Calculated properties

Crystal  Symmetry  Case  Theory  Remark  Result  expt.
Cu2 Mg1 O4  #141  -  HSE  -  calculated largest spacing between adjacent energy levels near the Fermi level 2.467 eV; calculated E_gap (HOMO-LUMO) 2.467 eV  -
Rb1 Se1  #157  Bi replacing Se (BiSe) (site 2 of 2), sublattice concentration 1/18  HSE  doubtful  calculated largest spacing between adjacent energy levels near the Fermi level 0.881 eV  -
ordered Hf0.75Zr0.25S1.75Se0.25  #6  Pt replacing Hf (PtHf) (site 2 of 3), sublattice concentration 1/6  HSE06+D3(BJ)  -  calculated largest spacing between adjacent energy levels near the Fermi level 1.405 eV; calculated E_gap (HOMO-LUMO) 1.405 eV  -
Ba1 Sn2 Te3  #26  neutral Te self-interstitial (Te_{i}), simulation box of 24 atoms  rev-vdW-DF2  -  calculated largest spacing between adjacent energy levels near the Fermi level 0.438 eV; calculated E_gap (HOMO-LUMO) 0.438 eV  -
ordered Cd0.5Hg0.5Se0.5Te0.5  #3  Al replacing Cd (AlCd) (next to 1 Se and 3 Te), sublattice concentration 1/6  HSE  -  calculated largest spacing between adjacent energy levels near the Fermi level 0.308 eV; calculated E_gap (HOMO-LUMO) 0.000 eV  -
As2 Cl9 Cs3  #164  -  MS-PBEl  -  calculated largest spacing between adjacent energy levels near the Fermi level 2.850 eV; calculated E_gap (HOMO-LUMO) 2.850 eV  -
TiO2-II  -  In replacing Ti (InTi), sublattice concentration 1/16  HSE12  doubtful  calculated largest spacing between adjacent energy levels near the Fermi level 2.506 eV  TiO2 (Pbcn): band gap 3.18 eV (powder, nanostructure, valence-loss EELS and UV-VIS diffuse reflectance)
TlBr  Cmcm  -  DD-RSH-CAM  -  calculated largest spacing between adjacent energy levels near the Fermi level 3.049 eV; calculated E_gap (HOMO-LUMO) 3.049 eV  TlBr (CsCl type, Pm-3m): band gap 2.68 eV
MgLa2SiO6  R-3  Sb substituting for Si, 1 in 4  r²SCAN  -  calculated largest spacing between adjacent energy levels near the Fermi level 4.521 eV; calculated E_gap (HOMO-LUMO) 0.000 eV  -
In2Al2PAs3  P3m1  neutral As-on-In antisite (site 2 of 2), 32-atom cell  evGW0@r2SCAN  -  calculated largest spacing between adjacent energy levels near the Fermi level 0.634 eV; calculated E_gap (HOMO-LUMO) 0.634 eV  -
Cd3 Pb1 S4  #6  -  DFT-LDA  -  calculated largest spacing between adjacent energy levels near the Fermi level 0.846 eV; calculated E_gap (HOMO-LUMO) 0.846 eV  -
Hf3Zr2SSe9  P3m1  neutral Zr-on-Hf antisite (site 1 of 3), 45-atom cell  rev-vdW-DF2  -  calculated largest spacing between adjacent energy levels near the Fermi level 0.347 eV; calculated E_gap (HOMO-LUMO) 0.347 eV  -
Al2 Se3  #109  neutral missing Al atom (VAl), simulation box of 30 atoms  HSE  -  calculated largest spacing between adjacent energy levels near the Fermi level 2.218 eV; calculated E_gap (HOMO-LUMO) 0.000 eV  undoped Al2 Se3 (defect wurtzite, P63mc): band gap 3.1 eV (300 K)
Cr2 Mn1 O8 Sr1  #147  W replacing Cr (WCr), sublattice concentration 1/6  r²SCAN  not the ground state  calculated largest spacing between adjacent energy levels near the Fermi level 1.149 eV; calculated E_gap (HOMO-LUMO) 1.149 eV  -
F2 H1 Li1  #166  -  PBEsol0  -  calculated largest spacing between adjacent energy levels near the Fermi level 11.36 eV; calculated E_gap (HOMO-LUMO) 11.36 eV  -
B5 H3 O11 Sr2  #5  neutral missing H atom (VH) (2-fold site), simulation box of 42 atoms  HSE  -  calculated largest spacing between adjacent energy levels near the Fermi level 3.764 eV; calculated E_gap (HOMO-LUMO) 3.764 eV; total spin magnetic moment of the cell 1 μB; maximum local spin moment 0.687 μB  -
cristobalite-type PNO  #24  neutral O self-interstitial (O_{i}), simulation box of 48 atoms  vdW-DF  -  calculated largest spacing between adjacent energy levels near the Fermi level 4.527 eV; calculated E_gap (HOMO-LUMO) 4.527 eV  -
ordered Mg0.25Cd0.75Te  #215  -  DD-r2SCANH  -  calculated largest spacing between adjacent energy levels near the Fermi level 2.362 eV; calculated E_gap (HOMO-LUMO) 2.362 eV  -
Ba3 N2 O1 Zn1  #123  -  HLE17  -  calculated largest spacing between adjacent energy levels near the Fermi level 1.196 eV; calculated E_gap (HOMO-LUMO) 1.196 eV  -
CaIrO3-type MgSiO3  -  Ru replacing Mg (RuMg), sublattice concentration 1/12  HSE  -  calculated largest spacing between adjacent energy levels near the Fermi level 4.168 eV; calculated E_gap (HOMO-LUMO) 4.168 eV  undoped MgSiO3 (enstatite, Pbca): band gap 8.8 eV (300 K, normal-incidence specular reflectance)
Cs1 Fe1 O8 S2  #147  -  HSE  not the ground state  calculated largest spacing between adjacent energy levels near the Fermi level 3.700 eV; calculated E_gap (HOMO-LUMO) 3.700 eV; maximum local spin moment 4.251 μB  -
In4Ga3P3Sb4  P1  Al substituting for In (site 2 of 4), 1 in 8  HISS+SOC  -  calculated largest spacing between adjacent energy levels near the Fermi level 0.931 eV; calculated E_gap (HOMO-LUMO) 0.931 eV  -
Al2 In1 N6 Sc3  #10  -  r²SCAN  -  calculated largest spacing between adjacent energy levels near the Fermi level 1.280 eV; calculated E_gap (HOMO-LUMO) 1.280 eV  -
Al3 As4 In3 P2  #21  S replacing As (SAs), 12.5% S-doped  HSE  -  calculated largest spacing between adjacent energy levels near the Fermi level 1.531 eV; calculated E_gap (HOMO-LUMO) 0.000 eV  -